{"compound": "KGdTe2", "space_group": "R-3m, rhombohedral", "system": "+0.8% uniaxial strain along [0001]", "method": "r²SCAN", "maximum atom-resolved spin moment [μB]": 7.059, "strain energy [meV per atom]": 0.267, "uniaxial stress (tension positive) [GPa]": 0.295}
{"compound": "ordered InP0.75Sb0.25", "space_group": "R3m, rhombohedral", "method": "rev-vdW-DF2", "compression modulus [GPa]": 52}
{"compound": "Pb7S5Se2", "space_group": "R-3m", "method": "r²SCAN", "atomic volume [A^3/atom]": 27.4}
{"compound": "NbCuNi6", "space_group": "Cmmm", "method": "PBEsol", "atomic volume [A^3/atom]": 11.3}
{"compound": "Ga4C3", "space_group": "R-3m, rhombohedral", "system": "+0.8% biaxial strain in the (0001) plane", "method": "r²SCAN", "remark": "without LO-TO splitting", "highest optical phonon frequency at Γ [cm^-1]": 687}
{"compound": "Si3P4", "space_group": "P31c, trigonal", "method": "r²SCAN", "remark": "doubtful", "mean clamped-ion dielectric constant": 11.39, "long-wavelength refractive index n_∞ averaged over polarisation directions": 3.375}
{"compound": "V6B3C", "space_group": "Amm2, orthorhombic", "method": "PBEsol", "remark": "without LO-TO splitting", "highest optical phonon frequency at Γ [cm^-1]": 775}
{"compound": "Hg3SSe2", "space_group": "P3m1, trigonal", "method": "LDA", "atomic volume [A^3/atom]": 27.0}
{"compound": "MgPt2Co", "space_group": "C2/m, monoclinic", "method": "PBEsol+SOC", "theoretical E_g [eV]": 0.00}
{"compound": "CuIn2PS2", "space_group": "I-4m2", "method": "HSE06", "remark": "doubtful: it includes the strain energy of another functional's geometry", "enthalpy of formation [eV/atom]": -0.51}
{"compound": "AlFBrI", "space_group": "R3m, rhombohedral", "method": "rVV10", "atomic volume [A^3/atom]": 22.2}
{"compound": "GaAlB2N4", "space_group": "Pm, monoclinic", "system": "+1.5% biaxial strain in the (010) plane", "method": "r²SCAN", "a [Å]": 4.691, "cell length b [Å]": 2.810, "c-axis lattice parameter [Å]": 5.114, "ρ [g cm⁻³]": 4.294, "mean nearest-neighbor separation [Å]": 1.679, "distance from nitrogen to the closest atom in its first coordination shell [Å]": 1.561}
{"compound": "Ag", "space_group": "Fm-3m", "system": "+1% uniaxial strain along [110]", "method": "HSE12s", "theoretical E_g [eV]": 0.00, "observed": "unstrained Ag (Fm-3m): band gap = 0 eV (a metal, no gap)"}
{"compound": "ordered In0.25Al0.75N", "space_group": "R3m, rhombohedral", "method": "DD-r2SCANH", "theoretical E_g [eV]": 3.13}
{"compound": "MnWB4", "space_group": "Immm, orthorhombic", "method": "LDA", "D(E) averaged from about 0.2 eV below to about 0.2 eV above E_F [states/eV per atom]": 0.527, "spin polarization ratio near the Fermi energy [%]": 10.03, "maximum atom-resolved spin moment [μB]": 1.872}
{"compound": "PbSiC3", "space_group": "R-3m, rhombohedral", "method": "r2SCAN+rVV10", "enthalpy of formation [eV/atom]": 0.99}